Simulation summary

We ran G0W0 from r2SCAN on tetragonal bismuth oxyselenide (I4/mmm) (geometry: r2SCAN) and found that its calculated band gap is 1.2 eV.
When rock-salt calcium sulfide is calculated with OFR2, the calculated band gap is 2.5 eV. In experiments on it, the band gap is 4.41 eV.
When orthorhombic Ba$_{3}$Dy$_{2}$P$_{4}$S$_{16}$ (Pbcn) is calculated with r2SCAN+D4 (remark: 4f levels left out), the calculated band gap is 2.7 eV.
We ran HSEsol on pyrochlore silver antimonate and found that its calculated band gap is 2.2 eV. Experimentally, AgSbO3 (Fd-3m) has a band gap of 2.3 eV (powder, spectroscopic ellipsometry).
We ran revTPSS on Pb3O4 (P42/mbc) and found that its calculated band gap is 1.2 eV. As measured, it has a band gap of 2.1 eV (powder, optical).
When orthorhombic tin monoselenide (Pnma) is calculated with B3LYP, the calculated band gap is 2.3 eV. Measurements on it find a band gap of 0.9 eV (approximate).
We ran BLYP on orthorhombic Na$_{2}$Ga$_{2}$GeS$_{6}$ (Fdd2) and found that its calculated band gap is 2.2 eV. Experiment gives Na2Ga2GeS6 (Fdd2) a band gap of 3.29 eV (orthorhombic).
We ran LC-ωPBE on orthorhombic PbCuAsS$_{3}$ (Pmn2$_{1}$) (geometry: r2SCAN) and found that its calculated band gap is 6.0 eV. When it is measured, the band gap is 1.33 eV (295 K).
We ran HSEsol on beta-sodium disulfide and found that its calculated band gap is 2.3 eV.
We ran r2SCANh on Pb5(PO4)3Cl (P63/m) and found that its calculated band gap is 4.5 eV.
We ran B3LYP on spessartine (Mn$_{3}$Al$_{2}$Si$_{3}$O$_{12}$) and found that its calculated band gap is 5.5 eV.
We ran rev-vdW-DF2 on wurtz-stannite Cu$_{2}$MgSiS$_{4}$ and found that its calculated band gap is 1.7 eV. When it is measured, the optical gap is 3.2 eV (at an unstated temperature, by diffuse reflectance).
When rhombohedral barium chromate(V) (R$\bar{3}$m) is calculated with B3LYP, the calculated band gap is 2.4 eV.
When LBO (LiB3O5) (Pna21) is calculated with r2SCAN0, the calculated band gap is 9.6 eV. As measured, LiB3O5 (Pna21) has a band gap of 7.78 eV (298 K, direct).
When KAg2PS4 (I-42m) (on the r2SCAN structure) is calculated with HISS, the calculated band gap is 2.8 eV. As measured, it has an optical gap of 2.92 eV (at an unstated temperature, from a Tauc plot).
When CuSCN (Pbca) (on the r2SCAN structure) is calculated with HISS, the calculated band gap is 4.2 eV. Experimentally, CuSCN (phase not stated) has a band gap of 3.5 eV.
When rutile-type manganese(II) fluoride is calculated with vdW-DF2, the calculated band gap is 2.1 eV. Experimentally, MnF2 (P42/mnm) has a band gap of 9.0 eV (rutile).
We ran HISS on tetragonal La$_{4}$InSbS$_{9}$ (P4$_{1}$2$_{1}$2) (geometry: r2SCAN) and found that its calculated band gap is 3.6 eV. Experiment gives it an optical gap of 2.07 eV.
We ran HLE17 on Cs2AgVS4 (Fddd) (on the r2SCAN+rVV10 structure) and found that its calculated band gap is 1.5 eV.
We ran DD-RSH-CAM with spin-orbit coupling on scheelite-type CaMoO4 (I41/a) (on the r2SCAN structure) and found that its calculated band gap is 6.4 eV. In the lab, it shows a band gap of 3.79 eV (tetragonal scheelite, powder, UV-vis diffuse reflectance).
When hexagonal bismuth tellurochloride (P6$_{3}$mc) (r2SCAN+rVV10 optimized structure) is calculated with LAK, the calculated band gap is 1.7 eV. Measurements on it find a band gap of 0.77 eV (an absorption edge that doping may raise slightly, at 5 K, by infrared transmission, on thin flakes).
When CsErZnTe3 (Cmcm) is calculated with r²SCAN (remark: 4f levels left out), the calculated band gap is 1.8 eV. In the lab, it shows a band gap of 2.12 eV (approximate value).
We ran HSEsol on Rb2CuVS4 (Fddd) and found that its calculated band gap is 2.3 eV.
We ran PBE+D3 on LiNiPO4 (Pnma) (remark: D3 may have made this false) and found that its calculated band gap is 1.5 eV. In experiments on it, the optical gap is 5.1 eV (powder, main absorption edge in diffuse reflectance).